Computed values

1. LaO2 in P-1, substitutional Cl on the O site (ClO) (site 3 of 3), site fraction 1/18: r2SCAN+rVV10 energy of substitution -0.93 eV
2. Sc4NiCu3 in P4/mmm, neutral vacancy on the Ni sublattice (VNi), supercell of 32 atoms: HISS mean density of states in a window of roughly ±0.4 eV centred on EF 0.528 states/eV per atom
3. Cd4Se3S in P-43m: GGA-PBEsol (remark: doubtful) average high-frequency dielectric constant 8.902, polarization-averaged long-wavelength refractive index 2.984 [lab value: CdSe0.75S0.25 (alloy, P63mc): refractive index = 2.38 (film, transmission)]
4. Sc8C3Se4O in R-3m, neutral vacancy on the Sc sublattice (VSc) (next to 2 C and 1 O), supercell of 32 atoms: GGA-PBEsol mean density of states in a window of roughly ±0.4 eV centred on EF 0.164 states/eV per atom
5. Mo2IrRh5 in Amm2, neutral Mo-on-Rh antisite (site 2 of 3), 32-atom cell, from the pure elements: r2SCAN+SOC (remark: doubtful: it includes the strain energy of another functional's geometry) defect formation energy 0.15 eV
6. Nb4V2C3, (10-10)-oriented slab, approximately 9 Å in thickness, {11-20}-oriented in the parent hexagonal frame, tungsten in place of the outermost niobium: GGA-PBEsol mean nearest-neighbour distance 2.052 Å, z_max − z_min of the atomic positions 7.608 Å, distance from a substituent to the closest unsubstituted atom of the slab 2.028 Å
7. Y2Pt2Bi in P4/mbm, neutral vacancy on the Y sublattice (VY), 30-atom host supercell, chemical potentials taken from the elemental phases: rev-vdW-DF2 (remark: doubtful: it includes the strain energy of another functional's geometry) defect formation energy 4.11 eV
8. Pd8SnAs2 in P-1, (100) surface, 8.9 Å film: r2SCAN meta-GGA γ_surf 1.17 J m⁻²
9. WAu in Pm-3m: r2SCAN meta-GGA mean density of states in a window of roughly ±0.4 eV centred on EF 1.101 states/eV per atom, ΔH_mix from the Im-3m end members W and Au 878.1 meV/atom
10. La2CoZnBi in P4/mmm, neutral H interstitial, 30-atom cell: optPBE-vdW mean density of states in a window of roughly ±0.4 eV centred on EF 0.385 states/eV per atom
11. Zr2PdGe2(100) in P4/mbm, t_film = 6.6 Å: r2SCAN meta-GGA γ_surf 1.81 J m⁻²
12. anti-NiAs-type rhodium monoboride, neutral antisite Rh on the B sublattice (RhB), 32-atom host supercell, B-rich regime: r2SCAN meta-GGA defect formation energy 5.14 eV
13. PtZn2Al in P63/mmc, neutral antisite Al on the Zn sublattice (AlZn), supercell of 32 atoms: GGA-PBEsol mean density of states in a window of roughly ±0.4 eV centred on EF 0.208 states/eV per atom
14. CoNi2Ga3(110) in P4/mmm, t_film = 8.0 Å: GGA-PBEsol mean density of states in a window of roughly ±0.2 eV centred on EF 0.581 states/eV per atom
15. TiGaAl in I41/amd, (001) surface, 18.0 Å film: r2SCAN meta-GGA workfunction 4.25 eV
16. CaCo2Sn2 in I4/mmm: MS1 calculated band-gap energy 0.00 eV
17. BaTiRhP2 in I-4m2, neutral vacancy on the Ti sublattice (VTi), supercell of 25 atoms: OFR2 mean density of states in a window of roughly ±0.4 eV centred on EF 0.574 states/eV per atom
18. LaZn2GaGe in P4/nmm, neutral antisite Ge on the Ga sublattice (GeGa), supercell of 40 atoms: optB86b-vdW mean density of states in a window of roughly ±0.4 eV centred on EF 0.286 states/eV per atom
19. full-Heusler Sr2AuBi(110), t_film = 13.9 Å: r2SCAN meta-GGA γ_surf 0.54 J m⁻²
20. CeO in Fm-3m, (001) surface, 12.3 Å film: HSE03 workfunction 2.13 eV
21. baryte (barium sulphate), (001)-oriented surface, t_film = 3.6 Å: OFR2 conduction band minimum below the vacuum level 1.65 eV
22. chalcopyrite AgAlSe2 in I-42d, Sb substituting for Se, 1 in 16: DD-r2SCANH calculated largest energy gap near the Fermi level 1.219 eV, calculated energy gap between occupied and unoccupied states 1.219 eV, total spin magnetic moment of the cell 1 Bohr magnetons, maximum atom-resolved spin moment 0.294 Bohr magnetons [lab value: undoped AgAlSe2 (chalcopyrite, I-42d): band gap = 2.55 eV]
23. VHfTaO6 in P42nm, (100) surface, 4.7 Å film: r2SCAN meta-GGA maximum atom-resolved spin moment 1.524 Bohr magnetons
24. FeCo6Ni2 in C2/m: MACE-MPA-0 (machine-learned potential) volume per atom 11.1 A^3/atom